SiGeO4 in P21/c was studied in PBE, where its mass per unit volume equals 5.143 g/cm³, its average nearest-neighbour interatomic distance equals 1.797 Å, its a-axis length equals 5.169 Å, its b equals 4.368 Å, its lattice parameter c equals 5.168 Å and its β angle of the conventional unit cell equals 114.3 degrees.
ordered InGa0.5Al0.5O3 in R3 was studied in PBE0, where its computed smallest direct gap equals 4.287 eV.
Within SevenNet-0 (machine-learned potential), TiW in Pm-3m (+2.4% uniaxial strain along [111]) (remark: without LO-TO splitting) is found to have a highest Γ-point phonon frequency of 167 cm-1.
A 2D slab of gallium telluride (-1% biaxial strain in its plane) was studied in PET-MAD-S 1.6 (machine-learned potential), where its strain energy per atom equals 1.735 meV atom⁻¹ and its mean in-plane 2D stress (positive = tensile) equals -0.789 N/m.
Mg2AsBr in R-3m was studied in MACE-MPA-0 (machine-learned potential), where its frequency of the lowest Γ-point optical mode (negative values denote imaginary frequencies) equals -40.84 cm-1.
Within revPBE, MgZn2O3 in I-4m2 is found to have a V/N of 12.6 Å3/atom.
CeLaZn4 in Imm2 (+1.5% biaxial strain in the (001) plane, other dimensions held) was studied in PBEsol (remark: doubtful), where its N(E) within ~0.2 eV of E_F equals 1.641 states/eV per atom and its spin polarization ratio near the Fermi energy equals 38.34 %.
In3Br2I in P-6m2 was studied in PBEsol (remark: doubtful), where its ⟨ε_∞⟩ equals 7.177 and its long-wavelength refractive index n_∞ averaged over polarisation directions equals 2.679.
ordered Si3.5Ge0.5C3 in Imm2 (+1.6% uniaxial strain along [001]) was studied in PET-OMat-S (machine-learned potential), where its strain energy per atom equals 2.337 meV atom⁻¹ and its tension-positive uniaxial stress equals 4.195 GPa.
Within r2SCAN, A15 Ti3Ir (-1% biaxial strain in the (111) plane) is found to have a N(E) within ~0.2 eV of E_F of 1.179 states/eV per atom, a strain energy per atom of -0.829 meV atom⁻¹ and a ⟨σ_∥⟩ (tension positive) of -0.396 GPa.
Within r2SCAN, CdGeSTe in R3m is found to have an E_f of -0.28 eV/atom.
KSrNiO3 in Cmce was studied in r2SCAN, where its largest local magnetic moment (spin contribution) equals 1.770 μ_B.
Within r2SCAN+D3(BJ), ordered SnTe1.5S0.5 in Cm (+1.5% biaxial strain in the (010) plane) is found to have a N(E) within ~0.4 eV of E_F of 0.316 states/eV per atom, a strain energy per atom of 1.999 meV atom⁻¹ and a ⟨σ_∥⟩ (tension positive) of 0.722 GPa.
Within MACE-MPA-0 (machine-learned potential), TaNb3N4 in R-3m is found to have a V/N of 11.0 Å3/atom.
Measurements on PbO (P4/nmm) find a volume of 19.63 Å³/atom (78 K, diffraction). lead(II) oxide in P42/mmc was studied in PBEsol, where its V/N equals 19.7 Å3/atom.
Li2TaNbO6 in R-3 (at 8 GPa) was studied in PBE, where its electron band mass equals 0.66 m₀.
ordered Sn0.5Si1.5GeC in Cm (-1% biaxial strain in the (001) plane) was studied in r2SCAN, where its N(E) within ~0.2 eV of E_F equals 0.050 states/eV per atom, its strain energy per atom equals 2.479 meV atom⁻¹ and its ⟨σ_∥⟩ (tension positive) equals -2.204 GPa.
In2Ga in P-62m was studied in PBE, where its V/N equals 24.8 Å3/atom.
antifluorite magnesium germanide in Fm-3m was studied in MACE-MPA-0 (machine-learned potential) (remark: without LO-TO splitting), where its highest Γ-point phonon frequency equals 231 cm-1.
Within PET-MAD-S 1.6 (machine-learned potential), BaSrNBr in R3m (remark: without LO-TO splitting) is found to have a highest Γ-point phonon frequency of 356 cm-1.
In the lab, ScN (Fm-3m) shows a band gap of 0.9 eV. Within GW (G₀W₀@PBE), scandium nitride in P63/mmc is found to have a computed band gap of 1.59 eV.
Within AM05, Ta2NbC3 in Immm (remark: doubtful: it includes the strain energy of another functional's geometry) is found to have an E_f of -0.65 eV/atom.
Within PBE, Co2Ni3CuAl6 in Cm (-4.5% uniaxial strain along [001]) is found to have a V/N of 11.9 Å3/atom.
ordered Sc0.5In0.5N in Fd-3m was studied in SevenNet-l3i5+D3(BJ) (machine-learned potential), where its V/N equals 12.0 Å3/atom.